Calculated properties

With PBEsol, we obtain for YNiGe (space group P63/mmc) a volume of 18 Å³/atom.
With HSE06, we obtain for tetragonal TiTaGe (space group I4/mmm) a volume of 16 Å³/atom.
Calculations on tetragonal SnBe2SiAs4 (space group I-4) (-0.8% biaxial strain in the (110) plane) with vdW-DF-cx yield a volume of 20 Å³/atom.
With GAM, we obtain for cubic AlAgPdHf (space group F-43m) (at 10 GPa) a volume of 16 Å³/atom.
With PBEsol, we obtain for CaRh2GaSi (space group I4mm) a volume of 17 Å³/atom.
Calculations on Ruddlesden-Popper Fe2Sr3O6 with r2SCAN (remark: not the ground state) yield a volume of 14 Å³/atom.
Calculations on tetragonal InGa3Ba (space group I4mm) with PBEsol yield a volume of 24 Å³/atom.
Calculations on Ge4TeSe3 (space group R3m) with PET-OMAD-S (machine-learned potential) yield a volume of 24 Å³/atom.
Calculations on CdP2 (space group Pna21) with PET-OMat-S (machine-learned potential) yield a volume of 24 Å³/atom. In the lab, it shows a volume of 23.07 Å³/atom (diffraction).
Calculations on rhombohedral TiHfBS (space group R3m) with MACE-MPA-0 (machine-learned potential) yield a volume of 15 Å³/atom.
With PET-OMAD-S+D3(BJ) (machine-learned potential), we obtain for orthorhombic AlGa3PAs3 (space group Amm2) (+1.5% biaxial strain in the (001) plane) a volume of 22 Å³/atom.
Calculations on Ag2In (space group Cmcm) with r2SCAN yield a volume of 19 Å³/atom.
Calculations on tetragonal RuW (space group P4/nmm) with r2SCAN yield a volume of 15 Å³/atom.
With r2SCAN, we obtain for monoclinic BaSiP2O8 (space group C2/m) (-2% uniaxial strain along [010]) a volume of 12 Å³/atom.
With OFR2, we obtain for hexagonal Hf5Sc (space group P-62m) a volume of 22 Å³/atom.
Calculations on monoclinic Fe5Si (space group C2/m) with r2SCAN (remark: doubtful) yield a volume of 11 Å³/atom.
With HSE06, we obtain for tetragonal Bi5Al2Ga3 (space group I-4m2) a volume of 32 Å³/atom.
With r2SCAN, we obtain for monoclinic Ti3Pb2O8 (space group C2/m) (+1.5% biaxial strain in the (010) plane) a volume of 14 Å³/atom.
With r2SCAN, we obtain for tetragonal V2ScLuO8 (space group I-4m2) a volume of 12 Å³/atom.
With HSE06, we obtain for Ti2Al (space group I4/mcm) a volume of 17 Å³/atom.
With r2SCAN, we obtain for orthorhombic CdSr2Sb2 (space group Cmc2_1) a volume of 34 Å³/atom.
With PBEsol, we obtain for In2AlGaTe4 (space group Cm) a volume of 29 Å³/atom.
Calculations on Zn4SeTe3 (space group R3m) with PBEsol yield a volume of 26 Å³/atom.
With r2SCAN+D3(BJ)-ATM, we obtain for orthorhombic In4LaCa (space group Imm2) (-3% uniaxial strain along [100]) a volume of 27 Å³/atom.